DFT results

According to HSE06 with spin-orbit coupling, cubic BSb (geometry: r2SCAN) has a calculated energy band gap of 1.12 eV.

Experimentally, Ba(Tb0.5Nb0.5)O3 (alloy, complex perovskite) has a static permittivity of 39 (at microwave frequency). According to r2SCANh, NbTbBa2O6 (I4/m) has a static dielectric constant ε0 of 41.1.

In the lab, IrNa2O3 (C2/m) shows an ordered moment of 0.22 μB (single crystal, for Ir, single-crystal neutron diffraction). At the LDA level, IrNa2O3 (C2/m) shows a spin moment of iridium of 0.43 μB.

Experimentally, TeO2 (P41212) has a = 4.81, c = 7.613 Å (paratellurite, tetragonal). At the PBE level, α-TeO2 (P41212) shows a cell length a of 4.988 angstrom and a lattice parameter c of 7.646 angstrom.

In experiments on CaS (Fm-3m), the zone-centre TO phonon is 229 cm⁻¹. According to PBE0, rock-salt CaS (Fm-3m) has a zone-center TO phonon frequency of 226 1/cm.

At the optB88-vdW level, Bi2Pb3S6 (Cmcm) shows an enthalpy of formation of -0.54 eV/atom.

Experiment gives Au (Fm-3m) a bulk modulus of 165 GPa. According to vdW-DF-cx, Au has a compression modulus of 169 GPa.

According to BEEF-vdW, Ba2GaSe4 (P21/c) has an enthalpy of formation of -1.49 eV/atom.

At the r2SCAN0 level, hexagonal InYO3 (P6_3cm) (remark: of the electrons alone, at long wavelengths) shows a refractive index (RI) of 1.90 and an optical anisotropy Δn of 0.0181.

According to rev-vdW-DF2, theta-Al2Cu (I4/mcm) has a C33 of 189 GPa, a C44 of 23.3 GPa and a C66 of 46.0 GPa.

Experiment gives HgF (I4/mmm) a = 3.66, c = 10.9 Å (diffraction). At the HSE06 level, HgF (I4/mmm) shows a cell length a of 3.834 angstrom and a lattice parameter c of 10.865 angstrom.

Experimentally, MoBaO4 (I41/a) has a bulk modulus of 56 GPa (scheelite, high-pressure synchrotron powder X-ray diffraction). According to r2SCAN+rVV10, scheelite-type MoBaO4 (I4_1/a) has a compression modulus of 68 GPa.

Experiment gives RuHf (Pm-3m) a = 3.225 Å (diffraction). According to rVV10, B2 RuHf has a cell length a of 3.266 angstrom.

Experimentally, LaB6 (Pm-3m) has a Young's modulus of 393 GPa, a Poisson's ratio of 0.2, a C11 of 453.3 GPa (single crystal, 300 K, sound velocity) and a C12 of 18.2 GPa (single crystal, 300 K, sound velocity). According to PBE0, LaB6 (Pm-3m) has an isotropic modulus of rigidity of 132 GPa, an orientation-averaged Young's modulus of 320 GPa, a ν_iso of 0.210, a C11 of 496 GPa, a C12 of 27.2 GPa and a C13 of 27.2 GPa.

Experiment gives CaB6 (Pm-3m) a = 4.15 Å (CaB6 type (D21)). At the HSE06 level, CaB6 (Pm-3m) shows a cell length a of 4.135 angstrom.

Experimentally, Al2Ca (Fd-3m) has a = 8.035 Å (MgCu2 type). According to HSE06+D3, MgCu2-type Al2Ca has a cell length a of 7.866 angstrom.

Measurements on TiSi2 (Fddd) find a shear modulus of 116.9 GPa (single crystal, Hill average of Nakamura's measured elastic constants), a Young's modulus of 255.6 GPa (ceramic, 293 K, hot pressed, grain size 20-30 um) and a Poisson's ratio of 0.188 (single crystal, Hill average of Nakamura's measured elastic constants). According to LAK, C54 TiSi2 (Fddd) has an isotropic modulus of rigidity of 124 GPa, an orientation-averaged Young's modulus of 294 GPa, a ν_iso of 0.184, a C11 of 350 GPa, a C12 of 25.8 GPa and a C13 of 87.6 GPa.

In experiments on LiClO4 (Pnma), the formation enthalpy is -381 kJ/mol, or -0.6581 eV/atom (298.15 K, evaluated thermochemical table). According to r2SCAN, LiClO4 (Pnma) has an enthalpy of formation of -0.65 eV/atom.

Measurements on Ti5Si3 (P63/mcm) find a C33 of 268 GPa (hexagonal Ti5Si3, 298 K), a C44 of 93 GPa (hexagonal Ti5Si3, 298 K) and a C66 of 89.3 GPa (single crystal, rectangular parallelepiped resonance). At the revPBE level, Mn5Si3-type Ti5Si3 shows a C33 of 259 GPa, a C44 of 90.3 GPa and a C66 of 82.9 GPa.

As measured, SbI3 (R-3) has a = 7.466 Å (BiI3 type). According to r2SCAN, rhombohedral SbI3 (R-3) has a cell length a of 7.559 angstrom and a lattice parameter c of 21.480 angstrom.

Experiment gives MgKF3 (Pm-3m) a C44 of 50 GPa (298 K, ultrasonic pulse superposition). According to r2SCAN+rVV10, perovskite MgKF3 (Pm-3m) has a C33 of 157 GPa, a C44 of 51.6 GPa and a C66 of 51.6 GPa.

In the lab, VCu2RbS4 (Ama2) shows a band gap of 1.45 eV (optical measurement). At the HSE06 with spin-orbit coupling level, VCu2RbS4 (Ama2) (geometry: r2SCAN) shows a calculated energy band gap of 2.14 eV.

According to BLYP, LuPrSe3 (Cmcm) has an enthalpy of formation of -1.90 eV/atom.

According to RPBE, ilmenite-type TiCoO3 (remark: in its own antiferromagnetic order) has a magnetization M of 0.00 Bohr magnetons per atom.